crystal  space group  system  functional  remark  volume per atom [Å³/atom]  observed
Cr₂YSiP  I4mm  -  TM  not the ground state  15.0  -
RbHS  Cmcm  ε_biax = -1% in the (001) plane  SevenNet-l3i5 (machine-learned potential)  -  27.3  -
CdZnTe₂  P4̄m2  2/2 superlattice  bond-order (force field)  -  30.6  -
TeSbI  P3m1  -  LDA  -  34.5  TeSbI (C2/m): volume = 34.63 Å³/atom (diffraction)
TiAg4Al  Cmmm  -  MACE-MPA-0 (machine-learned potential)  -  17.1  -
MoBr6  R-3  at 8 GPa  vdW-DF3-opt2  -  22.9  -
GaCo₄Lu  F4̄3m  -  HSE06  -  14.7  -
NaCl-type MgSe  -  -4.5% uniaxial strain parallel to [111]  r²SCAN  -  20.0  -